DFT results

pyrochlore La₂Sn₂O₇, +3% uniaxial deformation along [110] by r2SCAN → theoretical smallest direct gap 3.303 eV [measured: unstrained La2Sn2O7 (pyrochlore, Fd-3m): band gap 4.5 eV]
trigonal S1 Se3 W2 (P3m1, trigonal) by r2SCAN-L (remark: doubtful: it includes the strain energy of another functional's geometry) → formation energy -0.65 eV/atom
Föppl-structure LiO by PBEsol → bulk modulus 77 GPa [measured: bulk modulus 94.77 GPa (powder, synchrotron XRD in a diamond anvil cell to 57 GPa)]
Ge2Bi2Se5, sheet, +0.5% biaxial strain in its plane by r2SCAN → hole mass (harmonic mean over directions) 1.034 m_e, energy relative to the unstrained cell 0.291 meV/atom, mean in-plane stress, positive in tension 0.769 N/m
orthorhombic Cd1 O4 Sn1 Zn2 (Imm2, orthorhombic) by rev-vdW-DF2 → formation energy -1.14 eV/atom
cubic Al1 Co1 Ru6 (Pm3̄, cubic) by MACE-MPA-0 (machine-learned potential) → lowest optical phonon at the zone centre (negative if imaginary) -87.84 cm⁻¹
Au5Cd (P-62m) by LDA → formation energy -0.09 eV/atom
Fe3Co4Ge2 (P-3m1) by HSE06 (remark: doubtful) → volume 12.0 Å³/atom
tetragonal Al1 Fe1 Sn1 (I4mm, tetragonal) by PBEsol → density of states within about 0.2 eV of the Fermi level 0.211 states/eV per atom, mean Fermi velocity 5.525 10⁵ m/s, spin polarisation near the Fermi level 74.74 %, largest spin moment on one atom 1.172 μB
tetragonal Ge1 N8 Pb1 Si4 (I4̄, tetragonal) by BEEF-vdW → elastic constant C13 156.4 GPa, elastic constant C33 261.4 GPa, elastic constant C44 141.1 GPa, Poisson's ratio (Hill average) 0.276, longitudinal speed of sound in a polycrystal 7.970 km/s, transverse speed of sound in a polycrystal 4.434 km/s
hexagonal Po1 Zr1 (P6₃/mmc, hexagonal) by HSE06 → lowest optical phonon at the zone centre (negative if imaginary) 78.45 cm⁻¹
monoclinic Rh1 Sn1 (C2/m, monoclinic) by WC → density of states within about 0.2 eV of the Fermi level 0.274 states/eV per atom, mean Fermi velocity 4.377 10⁵ m/s
monoclinic Au1 Cl4 K5 (C2/m, monoclinic) by HSE06 → lattice constant a 15.16 Å, lattice constant b 4.531 Å, lattice constant c 11.21 Å, density 2.650 g/cm³, mean distance to the nearest neighbour 3.167 Å, β of the conventional cell 119.7 °
orthorhombic Al8 Co1 Cu3 Ru4 (Amm2, orthorhombic) by r2SCAN → volume 12.9 Å³/atom
monoclinic Ca2 O8 Si3 (C2/m, monoclinic), biaxially strained by -1% in the (001) plane by r2SCAN → volume 10.3 Å³/atom
tetragonal Au1 Ba6 Mg1 (I4/mmm, tetragonal) by r2SCAN → density of states within about 0.2 eV of the Fermi level 1.132 states/eV per atom
MnNi2Mg3 (P4/mmm) by PBEsol+DMFT (remark: not the ground state) → largest lasting moment of a d shell in the paramagnet 3.655 μB, largest instantaneous moment of a d shell 3.738 μB
cubic Au1 Hf1 Mn1 Rh1 (F4̄3m, cubic), lattice fixed to that of HfMnIrRh by r2SCAN → mean distance to the nearest neighbour 2.735 Å, mean distance from the Au site to its 8 nearest neighbours 2.735 Å
orthorhombic Mg3 S2 Se1 (Imm2, orthorhombic) by HSE06 → energy relative to the Cc order 0.225 meV/atom
monoclinic F1 H11 Y4 (Cm, monoclinic) by r2SCAN-L (remark: doubtful) → hole mass (harmonic mean over directions) 0.248 m_e
tetragonal Ag1 Al1 Pd1 Zn1 (P4₂/mmc, tetragonal) by HSEsol (remark: doubtful: it includes the strain energy of another functional's geometry) → energy relative to the F-43m order 2.222 meV/atom
alpha-Ta₂C (P3̄m1, trigonal) by PBEsol → bulk modulus 272 GPa
monoclinic C₅H₅BO₄ (P2₁/c, monoclinic), biaxially strained by -2.4% in the (001) plane by evGW0@r2SCAN → theoretical band gap 5.39 eV
tetragonal Ba1 La1 Pt1 (P4/nmm, tetragonal) by PET-MAD-S 1.6 (machine-learned potential) → formation energy -0.83 eV/atom
MnP-type IrSi (Pnma, orthorhombic), biaxially strained by +1.5% in the (001) plane by WC → density of states within about 0.2 eV of the Fermi level 0.482 states/eV per atom
trigonal La1 O3 Sc1 (P3m1, trigonal) by PBEsol (remark: doubtful: the cell is unstable against strain in DFT) → elastic constant C11 201.9 GPa, elastic constant C12 157.3 GPa, elastic constant C13 83.59 GPa, elastic constant C33 142.2 GPa, elastic constant C44 66.85 GPa
tetragonal As1 S1 U1 (P4/nmm, tetragonal) by PBEsol+SOC (remark: doubtful) → magnetic moment 0.51 μB/atom [measured: saturation moment per atom 0.39 μB (4.2 K, spontaneous moment from easy-axis magnetisation)]
orthorhombic Pd3 Rh1 (Pmmn, orthorhombic) by PBEsol+SOC (remark: doubtful: the run may have ended in a false, metastable or unconverged electronic or spin state) → density of states within about 0.2 eV of the Fermi level 2.288 states/eV per atom, largest spin moment on one atom 0.001 μB
orthorhombic Cd3 Se4 Sn2 Te1 (Imm2, orthorhombic) by r2SCAN → volume 33.4 Å³/atom
tetragonal Pd8 Rh1 (I4/mmm, tetragonal), biaxially strained by +1.5% in the (001) plane by r2SCAN → volume 15.0 Å³/atom
monoclinic S2 Sb1 (C2/m, monoclinic) by r2SCAN+rVV10 → theoretical smallest direct gap 1.023 eV
MgTaAu6 (P4/mmm) by r2SCAN → lattice constant a 4.093 Å, lattice constant c 8.386 Å, density 16.39 g/cm³, mean distance to the nearest neighbour 2.894 Å, shortest distance from Au to its first shell of neighbours 2.894 Å, longest distance from Au to its first shell of neighbours 2.959 Å